compound, space group, system, lab value, theory, remark, result
zinc-blende gallium bismide, -, -, -, r2SCAN, -, electronic density of states near the Fermi level (within about 0.2 eV) 0.054 states/eV per atom
monoclinic ordered CdS0.1Se0.9, Cm, -, -, Stillinger-Weber (force field), -, K_0 54 GPa
SrPbZrSnO6, I-4, -, -, PBE, -, volume per atom 14.1 Å3/atom
cubic Fe2ZnSe4, Fd-3m, -, -, MACE-MPA-0 (machine-learned potential), -, K_0 59 GPa
hexagonal Ba6LiNaN2, P-6m2, +1% (0001) biaxial strain, -, PBEsol, -, electronic density of states near the Fermi level (within about 0.2 eV) 0.765 states/eV per atom; strain energy 0.639 meV atom⁻¹; mean biaxial stress (tension positive) 0.298 GPa
orthorhombic IrTaO4, Pmmm, -, -, LDA, doubtful: it includes the strain energy of another functional's geometry, E_f -2.10 eV/atom
TaSiC2, P63mc, +1.5% uniaxial strain along [1-100], -, MACE-MPA-0 (machine-learned potential), -, strain energy 1.620 meV atom⁻¹; tension-positive uniaxial stress 2.753 GPa
orthorhombic ordered Sn0.25Ge0.125Si0.625, Cmm2, -, -, PBE, -, volume per atom 24.4 Å3/atom
Zr3As, P63/mmc, -, -, LDA, -, calculated bandgap 0.00 eV
TlInAsBr, Fmmm, -1% biaxial strain in the (100) plane, -, PBEsol, -, volume per atom 27.4 Å3/atom
Sr2ZrRuO6, Amm2, at 2 GPa, -, PBEsol, -, electronic density of states near the Fermi level (within about 0.2 eV) 0.423 states/eV per atom; spin polarization near E_F 9.31 %; maximum local spin moment 0.543 μB
fluorite-type tin(IV) oxide, -, -, SnO2 (P42/mnm): volume = 11.91 Å³/atom (diffraction), PBE, -, volume per atom 11.7 Å3/atom
monoclinic MoWSSe3, Cm, -1.6% (100) biaxial strain, -, GFN1-xTB (tight binding), doubtful, electron effective mass m* 0.72 m_e
monoclinic SnHfZn2N4, Pc, under uniaxial strain of -0.75% in the [010] direction, -, PBE, -, electron effective mass m* 0.21 m_e
cubic Rh2CuSe4, Fd-3m, under 10 GPa pressure, -, r2SCAN, -, electronic density of states near the Fermi level (within about 0.4 eV) 0.409 states/eV per atom
monoclinic In4N3Cl3, Cm, "ε_biax = +1% in the (001) plane, all other strains zero", -, PBEsol, -, strain energy 1.243 meV atom⁻¹; mean biaxial stress (tension positive) 1.120 GPa
CsCl-type LaMg, -, -1% (001) biaxial strain, -, PBE, -, volumetric mass density 4.397 g/cm^3; average nearest-neighbor distance ⟨d_NN⟩ 3.421 angstrom; shortest Mg–neighbor distance in the first coordination shell 3.421 angstrom; maximum first-shell Mg–neighbour separation r_max 3.421 angstrom; ε_⊥ (normal to the (001) plane) 1.173 %
monoclinic ZrSr2CP4, C2/m, -, -, PBE, -, E_f -0.11 eV/atom
orthorhombic ordered Ta0.5Nb0.5N, Pmm2, -, -, PBE, -, maximum first-shell Ta–neighbour separation r_max 2.238 angstrom
SrAl2HfO6, Imm2, -1.5% uniaxial strain along [100], -, HSE06@PBE, -, calculated bandgap 5.93 eV
cubic InAgRb2F6, Fm-3m, -, a = 8.897 Å (cubic elpasolite), PBEsol, -, volumetric mass density 4.784 g/cm^3; average nearest-neighbor distance ⟨d_NN⟩ 2.325 angstrom; a-axis length 8.899 angstrom; ⟨d⟩ from the Rb site to its 12 NNs 3.149 angstrom
orthorhombic Pb2ZrTiO6 (lead zirconate titanate 50/50), Pmm2, -, -, PBE, -, E_f -2.38 eV/atom
trigonal PtMoS4, P-3m1, under uniaxial strain of -1% in the [0001] direction, -, GFN1-xTB (tight binding), -, electronic density of states near the Fermi level (within about 0.4 eV) 0.397 states/eV per atom
cubic NaH (sodium hydride), Fm-3m, under uniaxial strain of +2.4% in the [001] direction, -, TPSS, doubtful, hole conductivity effective mass (directional harmonic mean) 1.512 m_e
orthorhombic TiWO4, Cmmm, -, -, PBE, -, K_0 238 GPa
Sn4SiGe3, P3m1, +1.5% biaxial strain in the (0001) plane, -, PBE, -, strain energy 4.194 meV atom⁻¹; mean biaxial stress (tension positive) 1.540 GPa
trigonal ZrNbC, P3m1, -, -, PBE, -, volumetric mass density 7.018 g/cm^3; average nearest-neighbor distance ⟨d_NN⟩ 2.236 angstrom; a-axis length 3.213 angstrom; lattice parameter c 5.192 angstrom; ⟨d⟩ from the Zr site to its 3 NNs 2.304 angstrom
tetragonal Cs2MnF4 (cesium tetrafluoromanganate(II)), I4/mmm, under 2 GPa pressure, -, MACE-MPA-0 (machine-learned potential), -, volume per atom 20.0 Å3/atom
trigonal Hg3S2Te, P3m1, -, -, LDA, doubtful, single-crystal elastic constant C44 11.67 GPa; Poisson's ratio (Voigt–Reuss–Hill average) 0.409; polycrystalline P-wave velocity 3.007 km/s; aggregate shear-wave velocity V_S 1.180 km/s; Debye temperature Θ_D from the average sound velocity 131.8 K
RuH3, R-3c, -, -, LDA, -, magnetic moment 0.00 Bohr magnetons per atom
baddeleyite-type titanium(IV) oxide, P21/c, -, "TiO2 (anatase, I41/amd): smallest direct gap = 3.5 eV", PBE, -, calculated direct band gap 2.394 eV
rhombohedral Hg2SbBr, R3m, -, -, SevenNet-0 (machine-learned potential), doubtful: it includes the strain energy of another functional's geometry, E_f -0.21 eV/atom